Simulation summary

When CuAgCdSnSTe3 [P1] is calculated with DFT-LDA, the volume per atom is 28.1 Å3/atom.

When Cd4 S4 Sn1 Te1 [R3m, no. 160] is calculated with HSE06 hybrid DFT, the volume per atom is 22.5 Å3/atom.

We ran GGA-PBEsol on Nb2 Rh3 W1 [P4/mmm, no. 123] and found that its volume per atom is 15.0 Å3/atom.

When MoO₃ (molybdic oxide) [Cc, no. 9] is calculated with r2SCAN meta-GGA, the volume per atom is 13.7 Å3/atom. Measurements on MoO3 (Pnma) find a volume of 12.68 Å³/atom (diffraction).

We ran HSE06 hybrid DFT on Cu3 K3 P2 [R3̄m, no. 166] (pressure: 4 GPa) and found that its volume per atom is 21.4 Å3/atom. Measurements on Cu3 K3 P2 (R-3m) at ambient pressure find a volume of 23.53 Å³/atom (diffraction).

We ran HSE06 hybrid DFT on Cr1 Fe1 Ta2 [P4/mmm, no. 123] (remark: doubtful) and found that its volume per atom is 15.0 Å3/atom.

When Br2 F2 K1 Rb1 [Cmcm, no. 63] (-1.5% (100) biaxial strain) is calculated with PBEsol+D3(BJ), the volume per atom is 23.1 Å3/atom.

When Ir1 Ru1 Sn1 Ti1 [I4̄m2, no. 119] is calculated with DFT-LDA, the volume per atom is 15.0 Å3/atom.

We ran r2SCAN+D3(BJ) on Pt3 S5 Te1 [Cm, no. 8] (-1.5% [010] uniaxial strain) and found that its volume per atom is 19.9 Å3/atom.

When Bi1 Sb1 Zr2 [R3m, no. 160] (-0.75% [0001] uniaxial strain) is calculated with PET-MAD-S 1.6 (machine-learned potential), the volume per atom is 25.8 Å3/atom.

We ran HISS on Al1 Co2 La2 Si1 [P4mm, no. 99] and found that its volume per atom is 20.8 Å3/atom.

When Au1 Ba1 Sb1 [I4₁md, no. 109] is calculated with r2SCAN meta-GGA, the volume per atom is 31.3 Å3/atom. When Au1 Ba1 Sb1 (P63/mmc) is measured, the volume is 30.26 Å³/atom (293 K, diffraction).